{"compound": "lithium tin bromide LiSn₂Br₅", "space_group": "P1̄, No. 2", "system": "at the lattice parameters of LiSn₂Cl₅", "method": "DFT-HSE06", "lowest optical phonon frequency at Γ (imaginary shown as negative) [cm⁻¹]": -89.98}
{"compound": "niobium germanide Nb₂Ge₃", "space_group": "I4/mmm, No. 139", "method": "r2SCAN+SOC", "V/N [Å3/atom]": 16.4}
{"compound": "Ba2HfZrO6", "space_group": "Fm-3m", "system": "at 20 GPa", "method": "DFT-HSE06", "calculated min. direct gap [eV]": 5.139}
{"compound": "WSi2", "space_group": "P6422", "system": "on the lattice of MnSi2", "method": "DFT-HSE06", "remark": "without LO-TO splitting", "ω_max(Γ) [cm⁻¹]": 537, "experiment": "WSi2 (I4/mmm): highest zone-centre phonon = 450 cm⁻¹ (film, Raman scattering)"}
{"compound": "Ta3W2Nb", "space_group": "P4/mmm", "method": "DFT-HSE06", "compression modulus [GPa]": 229}
{"compound": "barium strontium gallium oxide BaSrGa₄O₈", "space_group": "F4̄3m, No. 216", "method": "r2SCAN+D4", "remark": "doubtful: the cell and its end members may not have kept one structure", "ΔH_mix relative to SrGa₂O₄ (Fd3̄m) and BaGa₂O₄ (Fd3̄m) [meV per atom]": 6.039}
{"compound": "Ba2GaTaO6", "space_group": "Fm-3m", "method": "DFT-PBEsol", "remark": "doubtful", "average electron effective mass [m0]": 1.14}
{"compound": "rubidium rhodium selenide RbRhSe₂", "space_group": "R3̄m, No. 166", "method": "PET-OMat-S (machine-learned potential)", "elastic modulus C44 [GPa]": 24.20, "Voigt-Reuss-Hill Poisson ratio ν_VRH": 0.272, "polycrystalline P-wave velocity [km s⁻¹]": 3.817, "transverse wave speed c_T in a polycrystalline solid [km s⁻¹]": 2.136, "Debye temperature from elastic constants [K]": 243.3}
{"compound": "MgSnN2", "space_group": "Pna21", "method": "DFT-HSE06", "calculated energy gap [eV]": 2.28, "experiment": "MgSnN2 (alloy, Fm-3m): band gap = 2.3 eV"}
{"compound": "rubidium calcium chloride RbCa₂Cl₅", "space_group": "Immm, No. 71", "system": "+1.2% [010]/[100] shear strain", "method": "DFT-r2SCAN", "remark": "without LO-TO splitting", "ω_max(Γ) [cm⁻¹]": 256}
{"compound": "orthorhombic LaGaO3", "space_group": "Pnma", "system": "+1.5% biaxial strain in the (001) plane, other dimensions held", "method": "MS-PBEl", "calculated energy gap [eV]": 3.72, "experiment": "unstrained LaGaO3 (Pnma): band gap = 4.4 eV"}
{"compound": "tantalum zirconium tungsten carbide Ta₂ZrWC₂", "space_group": "P3m1, No. 156", "system": "at the lattice parameters of Ta₂NbWC₂", "method": "HISS", "density of electronic states g(E) within roughly 0.2 eV on either side of the Fermi level [states/eV per atom]": 0.127}
{"compound": "cesium scandium bismuth telluride Cs₂ScBiTe₄", "space_group": "P2/m, No. 10", "method": "DFT-r2SCAN", "average electron effective mass [m0]": 0.73}
{"compound": "Ge₅SiN₈", "space_group": "F4̄3m, No. 216", "system": "biaxially strained by -1.5% in the (111) plane", "method": "DFT (LDA)", "calculated energy gap [eV]": 1.92}
{"compound": "InB₄N₃P₂", "space_group": "Cm, No. 8", "method": "DFT-HSE06", "calculated energy gap [eV]": 0.00}
{"compound": "lanthanum silver carbide La₂AgC", "space_group": "R3̄m, No. 166", "method": "DFT-HSE06", "density of electronic states g(E) within roughly 0.2 eV on either side of the Fermi level [states/eV per atom]": 0.632, "mean carrier speed at the Fermi energy [10⁵ m/s]": 3.599}
{"compound": "stannite Cu₂ZnSiSe₄", "method": "DFT (LDA)", "heat of formation [eV per atom]": -0.39}
{"compound": "molybdenum boride MoB₃", "space_group": "R3̄m, No. 166", "method": "optB88-vdW", "density of electronic states g(E) within roughly 0.2 eV on either side of the Fermi level [states/eV per atom]": 0.120}
{"compound": "Ca₂PdNiZn intermetallic", "space_group": "Imm2, No. 44", "method": "DFT-r2SCAN", "V/N [Å3/atom]": 20.1}
{"compound": "NaCa₂AsO", "space_group": "P4/mmm, No. 123", "method": "MACE-MPA-0+D3(BJ) (machine-learned potential)", "elastic modulus C44 [GPa]": 35.00, "Voigt-Reuss-Hill Poisson ratio ν_VRH": 0.226, "polycrystalline P-wave velocity [km s⁻¹]": 6.010, "transverse wave speed c_T in a polycrystalline solid [km s⁻¹]": 3.578, "Debye temperature from elastic constants [K]": 440.5}
{"compound": "ScNi4Cu", "space_group": "F-43m", "method": "DFT (LDA)", "density of electronic states g(E) within roughly 0.2 eV on either side of the Fermi level [states/eV per atom]": 0.993}
{"compound": "Be₂Mg₂Se₃S", "space_group": "Cm, No. 8", "method": "DFT-r2SCAN", "average of the 4 shortest interatomic distances from the Mg site [Å]": 2.516}
{"compound": "yttrium aluminum gallium oxide Y₄Al₃GaO₁₂", "space_group": "P1̄, No. 2", "method": "SevenNet-0 (machine-learned potential)", "heat of formation [eV per atom]": -3.19}
{"compound": "CdGeAsSb", "space_group": "Cc, No. 9", "system": "biaxially strained by -1% in the (100) plane", "method": "DFT-PBEsol", "lowest optical phonon frequency at Γ (imaginary shown as negative) [cm⁻¹]": 33.35}
{"compound": "potassium tin arsenide KSnAs", "space_group": "P3m1, No. 156", "method": "vdW-DF", "average electron effective mass [m0]": 0.19}
{"compound": "Na₂TlPBr₆", "space_group": "R3̄, No. 148", "method": "MACE-MPA-0 (machine-learned potential)", "elastic modulus C44 [GPa]": 4.87, "Voigt-Reuss-Hill Poisson ratio ν_VRH": 0.265, "polycrystalline P-wave velocity [km s⁻¹]": 2.276, "transverse wave speed c_T in a polycrystalline solid [km s⁻¹]": 1.287, "Debye temperature from elastic constants [K]": 130.7}
{"compound": "Ti₂Ge₅C₇", "space_group": "R3m, No. 160", "method": "DFT-HSE06", "calculated energy gap [eV]": 1.49}
{"compound": "molybdenum vanadium telluride MoVTe₄", "space_group": "P6̄m2, No. 187", "system": "ε = -4.5% along [11̄00], all other strain components zero", "method": "DFT-HSE06", "net magnetic moment μ [μ_B/atom]": 0.17}
{"compound": "Cd₂MnICl₅", "space_group": "Cm, No. 8", "method": "rVV10", "average electron effective mass [m0]": 0.46}
{"compound": "Ga₂Si₂S₃O₃", "space_group": "P1, No. 1", "method": "DFT-r2SCAN", "hole eff. mass (directional harmonic avg.) [m0]": 1.528}
{"compound": "NiCu₃ intermetallic", "space_group": "Pmmm, No. 47", "method": "MACE-MPA-0 (machine-learned potential)", "heat of formation [eV per atom]": 0.01}
{"compound": "Ga₈PAs₃Sb₄", "space_group": "R3m, No. 160", "method": "DFT-r2SCAN", "heat of formation [eV per atom]": -0.30}